DFT results

HISS gives a tantalum-on-copper substitution (site 1 of 2) in Nb<sub>2</sub>Cu<sub>3</sub>O<sub>8</sub> (P-1) (site fraction 1/6) (remark: not the ground state; doubtful) a calculated largest energy gap near the Fermi level of 1.503 eV. Experiment gives Nb2Cu3O8 (P-1) a band gap of 2.5 eV (film, 145 nm, 295 K, UV-vis absorption edge).
r²SCAN+rVV10 predicts that SnHgSrBa (F-43m) has a calculated largest energy gap near the Fermi level of 0.275 eV and a calculated electronic gap between occupied and empty levels of 0.275 eV.